First-principles data

At the PBE+U level, β-Zn2V2O7 [C2/m] shows a calculated VBM–CBM gap of 2.2 eV. At the GFN1-xTB (tight binding) level, B₄P₂AsSb [Cm] shows a volume per atom of 13 A^3/atom. At the DFT (PBE) level, Li2VNbO6 [R-3] shows a volume per atom of 10 A^3/atom. According to r2SCAN meta-GGA, hexagonal close-packed Tl (+0.5% (0001) biaxial strain) has a density of states N(E) averaged over approximately E_F ± 0.2 eV of 0.413 states/eV per atom, a mean Fermi speed of 11.22 10⁵ m/s, a ΔE vs. the undeformed cell of 0.114 meV/atom and an average in-plane normal stress (+ tensile, − compressive) of 0.254 GPa. At the PBEsol0 level, Na₄CuO₃ [Cc] shows a net magnetic moment μ of 0.1 Bohr magnetons per atom. At the DFT (PBE) level, RbHg2BO3F2 [R32] shows a volume per atom of 22 A^3/atom. According to DFT-LDA, ZrGeO₄ [I4̄m2] (remark: without LO-TO splitting) has a highest Γ-point phonon frequency of 739 cm⁻¹. When ZrGeO4 (I41/a) is measured, the highest zone-centre phonon is 802 cm⁻¹ (powder, Raman spectroscopy). According to DFT-LDA, BaPbF₄ [P4/nmm] (remark: doubtful: it includes the strain energy of another functional's geometry) has a heat of formation of -3.2 eV per atom. According to PET-MAD-S 1.6 (machine-learned potential), Cu₂O [Pn3̄m] (+1% (111) biaxial strain) has a ΔE vs. the undeformed cell of 0.443 meV/atom and an average in-plane normal stress (+ tensile, − compressive) of 0.505 GPa. According to SCAN, MnS [P63/mmc] (-2.4% uniaxial strain along [11-20]) has a maximum atom-resolved spin moment of 4.198 Bohr magnetons. In the lab, unstrained MnS (α, Fm-3m) shows an ordered moment of 5 μB (for Mn, low temperature, neutron diffraction). According to DFT (PBE), NaAuTe [P63/mmc] (+0.5% uniaxial strain along [0001]) has an a-axis length of 4.699 angstrom, a lattice constant c of 8.730 angstrom, a crystal density of 6.913 g cm⁻³, a nearest-neighbor distance averaged over all atoms of 2.969 angstrom, a shortest bond length from Au to its first coordination sphere of 2.713 angstrom and a maximum first-shell Au–neighbour separation r_max of 2.713 angstrom. In the lab, unstrained NaAuTe (P63/mmc) shows a = 4.567, c = 8.483 Å (diffraction). According to DFT (PBEsol), TiVSi4 [Amm2] has a maximum first-shell Ti–neighbour separation r_max of 2.772 angstrom. According to DFT (PBEsol), CoNiSi₄ [P4/mmm] (-2% (001) biaxial strain) has an out-of-plane strain ε_⊥ for the (001) orientation of 2.419 %. At the GFN1-xTB (tight binding) level, Bi₈Te₉ [R3̄m] (+2.25% [112̄0] uniaxial strain, lateral dimensions fixed) shows a ΔE vs. the undeformed cell of 3.841 meV/atom and a σ (uniaxial, tension positive) of 1.646 GPa. According to GFN1-xTB (tight binding), Al₄PAs₃ [R3m] has an elastic stiffness coefficient c44 of 25.80 GPa, a Poisson's ratio from the Hill-averaged bulk and shear moduli of 0.306, an empirical Vickers hardness estimate of 4.552 GPa, a longitudinal sound velocity v_l (polycrystalline) of 5.555 km/s, a transverse elastic wave velocity in the polycrystal of 2.934 km/s and a θ_D^el of 350.9 K. According to RPBE, Cd₄Sn₃Pb [I4̄2m] has a volume per atom of 29 A^3/atom. According to LAK, Ta₂CoCuSn₂ [P3m1] has a density of states N(E) averaged over approximately E_F ± 0.2 eV of 0.531 states/eV per atom. At the vdW-DF-cx level, α-Si₃N₄ (remark: doubtful: it includes the strain energy of another functional's geometry) shows a heat of formation of -1.3 eV per atom. Experimentally, it has a formation enthalpy of -828.7 kJ/mol, or -1.227 eV/atom (powder, 298.15 K, fluorine combustion calorimetry). According to SevenNet-0 (machine-learned potential), W₂Ni₂CS [Pmn2₁] has a volume per atom of 12 A^3/atom. At the Stillinger-Weber (force field) level, CdHgZnS₃ [P3m1] shows a volume per atom of 23 A^3/atom. At the PET-MAD-S 1.6 (machine-learned potential) level, stannite-type Ag₂ZnSnS₄ shows a relative energy E_rel (reference: I4̄ structure) of 16.65 meV/atom. At the PET-OMat-S+D3(BJ) (machine-learned potential) level, cubic SrSnO3 [Pm-3m] (-1% uniaxial strain along [111]) shows a ΔE vs. the undeformed cell of 0.907 meV/atom and a σ (uniaxial, tension positive) of -2.126 GPa. At the r2SCAN meta-GGA level, an ultrathin sheet of SrHfTe₆ (in-plane ε_xx = ε_yy = +4%) shows a calculated VBM–CBM gap of 0.0 eV. According to DFT (PBE), an ultrathin sheet of LiBiBr₄ has an ionization energy of 7.0 eV.